AgCu2Sn [F-43m], at 8 GPa; GGA-PBEsol; volume: 14.6 Å³/atom
Al2Ga3As4Sb [R3m]; PET-MAD-S 1.6 (machine-learned potential); lowest optical phonon at the zone centre (negative if imaginary): 41.65 cm⁻¹
Ti2SnCaO6 [P4/mmm]; GGA-PBE (remark: doubtful); hole mass (harmonic mean over directions): 0.814 m_e
InBNSb [R3m]; revPBE+D3; density of states within about 0.2 eV of the Fermi level: 0.134 states/eV per atom
rock-salt VN [Fm-3m]; WC; volume: 8.6 Å³/atom; vs expt.: volume 8.77 Å³/atom (diffraction)
Cr3Mo4TiN8 [P3m1], (0001) plane strained biaxially by -1.5%; GGA-PBEsol; volume: 8.9 Å³/atom
MgCdC2S6 [R-3]; PET-OMat-S (machine-learned potential); formation energy: -0.14 eV/atom
FeBi2YO6 [R3], at the lattice parameters of LaBi2FeO6; rSCAN; calculated band gap: 1.94 eV
Ge2SeTe, 2D sheet, -2% in-plane uniaxial strain perpendicular to the shortest lattice vector; LDA+SOC; electron affinity: 3.93 eV
iridium oxide [P42/mnm]; PET-OMAD-S (machine-learned potential); volume: 10.5 Å³/atom; vs expt.: volume 10.68 Å³/atom (diffraction)
Ga2InAs3 [P3m1]; LDA; bulk modulus: 67 GPa
TiZrBa2O6 [P4/mmm], +1.6% strain applied along the [001] axis; MACE-MPA-0 (machine-learned potential); energy relative to the unstrained cell: 2.575 meV/atom; uniaxial stress, positive in tension: 3.523 GPa
VSrP2 [Cmce]; PET-OMat-S (machine-learned potential); volume: 23.5 Å³/atom
ReVS4 [P-6m2], at the lattice parameters of MoReS4; LDA; density of states within about 0.2 eV of the Fermi level: 0.987 states/eV per atom; largest spin moment on one atom: 0.000 μB
Cu2STe [P3m1]; PET-OMAD-S (machine-learned potential) (remark: without LO-TO splitting); highest zone-center phonon frequency: 344 cm-1
MnP-type platinum monogermanide; LDA; volume: 15.9 Å³/atom; vs expt.: volume 16.08 Å³/atom (diffraction)
NbNO [I41md], (001) plane strained biaxially by -1.5%; AM05; energy relative to the unstrained cell: 6.311 meV/atom; mean in-plane stress, positive in tension: -4.868 GPa
PtZrS4 [P2/m], (100) plane strained biaxially by -2%; GW (G₀W₀@PBEsol); calculated smallest direct gap: 1.288 eV
Hf4ZrC2N3 [Imm2], -1.5% biaxial strain in the (001) plane; GGA-PBE; density of states within about 0.2 eV of the Fermi level: 0.238 states/eV per atom; energy relative to the unstrained cell: 9.787 meV/atom; mean in-plane stress, positive in tension: -8.609 GPa
Al2BiLaO6 [P-3m1], at the lattice parameters of LaYAl2O6; GGA-PBEsol; calculated smallest direct gap: 2.604 eV
NiCo2Ir [P4/mmm]; PET-OMat-S (machine-learned potential) (remark: not the ground state); lowest optical phonon at the zone centre (negative if imaginary): 121.8 cm⁻¹
Ni3PtSi4 [Cmc21], -1.6% strain applied along the [010] axis; GGA-PBE; lattice constant a: 6.879 Å; lattice constant b: 11.35 Å; lattice constant c: 5.325 Å; density: 7.728 g/cm³; mean distance to the nearest neighbour: 2.320 Å; shortest distance from Ni to its first shell of neighbours: 2.303 Å
AlGa2In2N5 [Imm2], (001) plane strained biaxially by +2%; GFN1-xTB (tight binding); volume: 14.5 Å³/atom
Cs2CdSnBr2Cl4 [I4/mmm]; PET-MAD-S 1.6 (machine-learned potential); formation energy: -1.66 eV/atom